DFT results

BaAl₂TiO₆ (space group P4/mmm, tetragonal)
functional: PBE
volume: 10.6 Å³/atom

antimony tritelluride (space group Pnma, orthorhombic)
functional: PBE+D3(BJ)
hole mass (harmonic mean over directions): 1.329 m_e
experimental value: Sb2Te3 (trigonal, R-3m): hole mass = 0.34 m_e (density-of-states)

NbW₃Se₈ (space group Imm2, orthorhombic), at 4 GPa
functional: PBE+D3(BJ)
longest distance from Se to its first shell of neighbours: 2.560 Å
change in volume: -5.969 %

CrCdSTe (space group P3m1), +0.5% uniaxial strain along [1-100]
functional: PET-OMat-S (machine-learned potential)
volume: 22.3 Å³/atom

Pb4C3Ge (space group Cm)
functional: r2SCAN
remark: doubtful: it includes the strain energy of another functional's geometry
energy of formation: 0.78 eV/atom

Mo₃Se₅S, 2D sheet
functional: HSE03
remark: doubtful
electron affinity: 4.04 eV

GaInPSb (space group Pmm2)
functional: LDA
shear modulus (Hill average): 32.39 GPa
Young's modulus (Hill average): 82.71 GPa
Poisson's ratio (Hill average): 0.277
Vickers hardness (empirical estimate): 4.891 GPa
longitudinal speed of sound in a polycrystal: 4.434 km/s
transverse speed of sound in a polycrystal: 2.464 km/s

Ni₃SSe₂ (space group P3m1, trigonal)
functional: AM05
calculated band gap: 0.00 eV

BiSbSe₃, 2D sheet
functional: HSE06@PBE
electron affinity: 4.71 eV

full-Heusler Co₂VSi
functional: RPBE
remark: without LO-TO splitting
top optical phonon: 300 cm-1

TiTa₂C₃ (space group P3̄m1, trigonal)
functional: r2SCAN
volume: 10.8 Å³/atom

TaNb3AsP3 (space group Pmm2)
functional: MACE-MPA-0 (machine-learned potential)
volume: 16.0 Å³/atom

Hf₄Zr₃C₃N₄ (space group I4mm, tetragonal), +1% uniaxial strain along [100]
functional: PET-MAD-S 1.6 (machine-learned potential)
energy relative to the unstrained cell: 1.202 meV/atom
uniaxial stress, positive in tension: 3.216 GPa

ZrSiC₂ (space group P6₃mc, hexagonal)
functional: revPBE
hole mass (harmonic mean over directions): 0.219 m_e

In₅P₄As (space group R3m, rhombohedral), +4.5% shear strain between [0001] and [1-100]
functional: PET-MAD-S 1.6 (machine-learned potential)
energy relative to the unstrained cell: 4.045 meV/atom
shear stress: 1.104 GPa

NaSc2AuO4 (space group C2/m)
functional: PBE
mean electron mass: 0.71 m_e

Ga2TeSe (space group P3m1)
functional: PBE+D3(BJ)
volume: 27.1 Å³/atom

SrAg₂Si₂ (space group I4/mmm, tetragonal), -2% biaxial strain in the (001) plane
functional: PBEsol
volume: 19.1 Å³/atom
experimental value: unstrained SrAg2Si2 (I4/mmm): volume = 20.11 Å³/atom (diffraction)

Sn2GeSiS8 (space group Pmmm)
functional: PBE
energy of formation: -0.10 eV/atom

Pb₆ZnSe₇ (space group R3̄m, rhombohedral), +2.4% uniaxial strain along [0001]
functional: PBEsol
energy relative to the unstrained cell: 2.266 meV/atom
uniaxial stress, positive in tension: 1.159 GPa

ScInAl2O6 (space group R3), +1% biaxial strain in the (10-10) plane
functional: PBEsol
lattice constant c: 13.39 Å
density: 5.082 g/cm³
mean distance to the nearest neighbour: 1.929 Å
shortest distance from O to its first shell of neighbours: 1.882 Å
longest distance from O to its first shell of neighbours: 2.294 Å
strain normal to the (10-10) plane: -0.693 %

Mg₂SnBr₆, 2D sheet
functional: HSE03
electron affinity: 3.14 eV

palladium (space group Fm3̄m, cubic)
functional: LDA
bulk modulus: 225 GPa
experimental value: bulk modulus = 182 GPa (293 K)

SrPbSn2O6 (space group Amm2), -1.5% uniaxial strain along [010]
functional: PBE
longest distance from Sn to its first shell of neighbours: 2.116 Å
mean transverse strain: 0.365 %